We ran LDA on GeSi5 (Imm2, No. 44) (external pressure of 4 GPa) (remark: without LO-TO splitting) and found that its highest Γ-point phonon frequency is 533 cm^-1. When HfSnSO (P3m1) is calculated with PBE, the electronic DOS in a window of about ±0.2 eV centered on the Fermi energy is 0.693 states/eV per atom and the mean Fermi velocity ⟨v_F⟩ is 3.470 10⁵ m/s. We ran PET-OMAD-S (machine-learned potential) on intermetallic Al2Au (I4/mcm, No. 140) (ε_biax = +2.25% in the (110) plane) and found that its cell volume per atom is 17.3 A^3/atom. Experimentally, unstrained Al2Au (Fm-3m) has a volume of 18.00 Å³/atom (diffraction). When the magnesium zinc tin oxide MgZnSn2O6 (R3, No. 146) (+1.5% biaxial (0001) strain at constant perpendicular cell length) is calculated with MACE-MPA-0 (machine-learned potential), the elastic strain energy is 6.275 meV/atom and the mean in-plane stress σ_∥ (positive = tensile) is 5.488 GPa. We ran PBE on a 2D slab of palladium tantalum niobium selenide PdTaNbSe6 (ε_biax = +4.8% in plane) and found that its electronic DOS in a window of about ±0.2 eV centered on the Fermi energy is 0.159 states/eV per atom, its elastic strain energy is 44.61 meV/atom and its mean normal membrane stress (tension positive) is 3.628 N/m. We ran MACE-MPA-0 (machine-learned potential) on cubic HfO2 and found that its energy difference ΔE with respect to the P42/nmc phase is 26.18 meV/atom. We ran GW (G0W0 from PBE) on the potassium strontium indium phosphide KSrIn3P4 (P-43m, No. 215) and found that its theoretical VBM–CBM gap is 0.67 eV. When Ga5P2As3 (R3m) (-4.5% biaxial strain in the (0001) plane) is calculated with PBEsol, the lattice constant a is 3.762 Å, the unit-cell parameter c is 49.31 Å, the density is 5.238 g/cm³, the nearest-neighbor distance averaged over all atoms is 2.345 Å, the shortest As–X distance (X in the first shell) is 2.365 Å and the distance from As to its farthest first-shell neighbor is 2.437 Å. We ran RPBE on vacancy-ordered double perovskite PbCs2Cl6 (Fm-3m, No. 225) (uniaxial [111] strain of +2.25%, laterally clamped) (remark: doubtful) and found that its hole conductivity effective mass (directional harmonic mean) is 2.343 mₑ. When ordered AlSe0.5S0.5 (P-6m2, No. 187) is calculated with LDA, the hole conductivity effective mass (directional harmonic mean) is 0.465 mₑ, the arithmetic mean of the Voigt and Reuss shear moduli is 20.67 GPa, the Young's modulus (Voigt–Reuss–Hill average) is 51.74 GPa, the C11 is 105.7 GPa and the C12 is 27.97 GPa. When the barium titanium ruthenium oxide Ba2TiRuO6 (P4/mmm, No. 123) is calculated with SevenNet-l3i5 (machine-learned potential) (remark: without LO-TO splitting), the highest Γ-point phonon frequency is 587 cm^-1. When the hafnium zirconium oxide HfZr2O6 (Immm, No. 71) (external pressure of 4.5 GPa) is calculated with HSE06@PBE, the theoretical E_g^dir is 5.633 eV. We ran PET-OMat-S (machine-learned potential) on AlIn2N2Sb (Imm2, No. 44) (remark: without LO-TO splitting) and found that its highest Γ-point phonon frequency is 632 cm^-1. When AlCl3 (C2/m) is calculated with HSE06@PBE, the theoretical VBM–CBM gap is 6.60 eV. When the titanium oxide TiO2 (P6222, No. 180) is calculated with PET-MAD-S 1.6 (machine-learned potential), the cell volume per atom is 19.7 A^3/atom. As measured, TiO2 (P42/mnm) has a volume of 10.39 Å³/atom (300 K, diffraction). We ran PBE on the sodium lithium tantalum oxide NaLiTa2O6 (R3, No. 146) (ε_biax = -3% in the (10-10) plane) and found that its mean in-plane stress σ_∥ (positive = tensile) is -8.453 GPa.